stannite-type Ag<sub>2</sub>ZnSnS<sub>4</sub> / HSE06 / lattice constant a: 5.514 Å / lattice constant c: 12.22 Å / density: 4.719 g/cm³ / mean distance to the nearest neighbour: 2.426 Å / shortest distance from Ag to its first shell of neighbours: 2.564 Å / longest distance from Ag to its first shell of neighbours: 2.564 Å; vs expt.: a = 5.786, c = 10.829 Å (pirquitasite, stannite type); Ag2ZnSnS4 (pirquitasite, I-4): density 4.822 g/cm³ (calculated from X-ray cell, X-ray diffraction)
trigonal TaWS<sub>3</sub>Te [P3m1], +2% uniaxial strain parallel to [1-100] / r2SCAN+D3(BJ) / lattice constant a: 3.380 Å / lattice constant c: 12.61 Å / density: 7.929 g/cm³ / mean distance to the nearest neighbour: 2.491 Å / shortest distance from Ta to its first shell of neighbours: 2.467 Å / longest distance from Ta to its first shell of neighbours: 2.490 Å
Pb3MgSnTe5 [R3m] / r²SCAN / lattice constant a: 4.512 Å / lattice constant c: 55.60 Å / density: 7.130 g/cm³ / mean distance to the nearest neighbour: 3.165 Å
monoclinic In<sub>3</sub>GaSe<sub>3</sub>S [Cm], P = 2 GPa / r2SCAN+D3(BJ) / lattice constant a: 16.16 Å / lattice constant b: 3.864 Å / lattice constant c: 6.703 Å / density: 5.470 g/cm³ / mean distance to the nearest neighbour: 2.509 Å / shortest distance from Ga to its first shell of neighbours: 2.436 Å
triclinic LiSn<sub>2</sub>Cl<sub>5</sub> [P1] / PBEsol / lattice constant a: 5.562 Å / lattice constant b: 6.521 Å / lattice constant c: 6.797 Å / density: 3.251 g/cm³ / mean distance to the nearest neighbour: 2.546 Å
monoclinic Y<sub>2</sub>C<sub>3</sub>N<sub>6</sub> [C2/m], -1.2% equibiaxial strain in (001) / r²SCAN / lattice constant a: 14.13 Å / lattice constant b: 3.734 Å / lattice constant c: 5.238 Å / density: 3.598 g/cm³ / mean distance to the nearest neighbour: 1.423 Å / shortest distance from N to its first shell of neighbours: 1.206 Å
cubic Sr<sub>2</sub>Rh [Fm-3m] / PBEsol / lattice constant a: 7.208 Å / density: 4.933 g/cm³ / mean distance to the nearest neighbour: 3.121 Å
monoclinic Ir<sub>5</sub>RhSi<sub>4</sub> [C2/m], +3.6% equibiaxial strain in (001) / r²SCAN / lattice constant a: 12.77 Å / lattice constant b: 4.131 Å / lattice constant c: 6.823 Å / density: 13.19 g/cm³ / mean distance to the nearest neighbour: 2.419 Å / shortest distance from Ir to its first shell of neighbours: 2.385 Å
trigonal GaAlBP<sub>3</sub> [P3m1], P = 8 GPa / r²SCAN / lattice constant a: 3.552 Å / lattice constant c: 8.944 Å / density: 3.405 g/cm³ / mean distance to the nearest neighbour: 2.127 Å / shortest distance from P to its first shell of neighbours: 1.945 Å / longest distance from P to its first shell of neighbours: 2.291 Å
rhombohedral BiFeO<sub>3</sub> [R3c] / r²SCAN / lattice constant a: 5.578 Å / lattice constant c: 13.87 Å / density: 8.342 g/cm³ / mean distance to the nearest neighbour: 2.011 Å; vs expt.: a = 5.581, c = 13.876 Å (rhombohedral perovskite, powder, calcined at 800 C, multiphase sample, XRD Rietveld), density 8.31 g/cm³ (polycrystal, pycnometer)
NiAs-type PtSn [P63/mmc] / r²SCAN / lattice constant a: 4.136 Å / lattice constant c: 5.477 Å / density: 12.84 g/cm³ / mean distance to the nearest neighbour: 2.746 Å / shortest distance from Sn to its first shell of neighbours: 2.753 Å / longest distance from Sn to its first shell of neighbours: 2.753 Å; vs expt.: a = 4.111, c = 5.446 Å (niggliite), density 13.18 g/cm³ (niggliite, nickeline group)
SiTe2 [I-42d], +1.6% uniaxial strain along [001] / r²SCAN / lattice constant a: 6.423 Å / lattice constant c: 10.06 Å / density: 4.534 g/cm³ / mean distance to the nearest neighbour: 2.530 Å / shortest distance from Si to its first shell of neighbours: 2.530 Å / longest distance from Si to its first shell of neighbours: 2.530 Å; vs expt.: unstrained SiTe2 (phase not stated): density 4.39 g/cm³
α-KrF<sub>2</sub>, P = 4 GPa / HSE06+D3 / lattice constant a: 3.887 Å / lattice constant c: 6.375 Å / density: 4.200 g/cm³ / mean distance to the nearest neighbour: 1.871 Å / shortest distance from Kr to its first shell of neighbours: 1.871 Å / longest distance from Kr to its first shell of neighbours: 1.871 Å; vs expt.: KrF2 (I4/mmm) at ambient pressure: a = 4.179, c = 6.489 Å (single crystal, 148 K, single-crystal X-ray diffraction); KrF2 (solid) at ambient pressure: density 3.24 g/cm³ (tetragonal, calculated from lattice constants, X-ray)
orthorhombic HgCd<sub>3</sub>O<sub>4</sub> [Pmmm] / r²SCAN / lattice constant a: 3.361 Å / lattice constant b: 4.723 Å / lattice constant c: 6.739 Å / density: 9.344 g/cm³ / mean distance to the nearest neighbour: 2.348 Å / shortest distance from Hg to its first shell of neighbours: 2.361 Å
Si4CGe3 [Amm2], at 6 GPa / r²SCAN / lattice constant a: 3.669 Å / lattice constant b: 7.322 Å / lattice constant c: 10.39 Å / density: 4.072 g/cm³ / mean distance to the nearest neighbour: 2.129 Å / shortest distance from Si to its first shell of neighbours: 1.945 Å
SbSeBr [Cmc21] / r2SCAN+D3(BJ) / lattice constant a: 4.018 Å / lattice constant b: 6.958 Å / lattice constant c: 12.84 Å / density: 5.191 g/cm³ / mean distance to the nearest neighbour: 2.853 Å / mean distance from Br to its 3 nearest neighbours: 3.011 Å; vs expt.: SbSeBr (Pnma): density 5.57 g/cm³ (298 K, X-ray)
3R-NbS<sub>2</sub> [R3m], +0.5% equibiaxial strain in (0001) / r2SCAN+D3(BJ) / lattice constant a: 3.349 Å / lattice constant c: 18.16 Å / density: 4.436 g/cm³ / mean distance to the nearest neighbour: 2.476 Å / shortest distance from Nb to its first shell of neighbours: 2.475 Å / longest distance from Nb to its first shell of neighbours: 2.479 Å; vs expt.: unstrained NbS2 (rhombohedral, R3m): a = 3.33, c = 17.81 Å, density 4.4 g/cm³ (298 K)
rhombohedral ScInAl<sub>2</sub>N<sub>4</sub> [R-3m], P = 10 GPa / r²SCAN / lattice constant a: 3.017 Å / lattice constant c: 29.69 Å / density: 5.744 g/cm³ / mean distance to the nearest neighbour: 2.098 Å / shortest distance from Al to its first shell of neighbours: 2.055 Å / longest distance from Al to its first shell of neighbours: 2.064 Å
rhombohedral RbPt<sub>2</sub>Se<sub>3</sub> [R-3m] / r²SCAN / lattice constant a: 7.431 Å / lattice constant c: 20.44 Å / density: 7.265 g/cm³ / mean distance to the nearest neighbour: 2.633 Å
spinel Hf<sub>3</sub>N<sub>4</sub> / r²SCAN / lattice constant a: 9.042 Å / density: 10.63 g/cm³ / mean distance to the nearest neighbour: 2.111 Å; vs expt.: Hf3N4 (cubic (c-Hf3N4), I-43d): density 13.06 g/cm³
tetragonal Ru<sub>2</sub>CoAl<sub>3</sub> [P4/mmm] / r²SCAN / lattice constant a: 2.940 Å / lattice constant c: 8.793 Å / density: 7.471 g/cm³ / mean distance to the nearest neighbour: 2.533 Å
orthorhombic Si<sub>3</sub>Se<sub>4</sub> [Pbam], -0.8% uniaxial strain parallel to [010] / r²SCAN / lattice constant a: 7.999 Å / lattice constant b: 10.59 Å / lattice constant c: 3.616 Å / density: 4.339 g/cm³ / mean distance to the nearest neighbour: 2.469 Å / shortest distance from Si to its first shell of neighbours: 2.454 Å
Sr3CuAg2As3 [R32], at 6 GPa / r²SCAN / lattice constant a: 7.451 Å / lattice constant c: 12.53 Å / density: 6.345 g/cm³ / mean distance to the nearest neighbour: 2.677 Å / shortest distance from Ag to its first shell of neighbours: 2.549 Å / longest distance from Ag to its first shell of neighbours: 2.549 Å
trigonal TiNbAu [P-3m1] / r²SCAN / lattice constant a: 4.490 Å / lattice constant c: 5.817 Å / density: 11.04 g/cm³ / mean distance to the nearest neighbour: 2.740 Å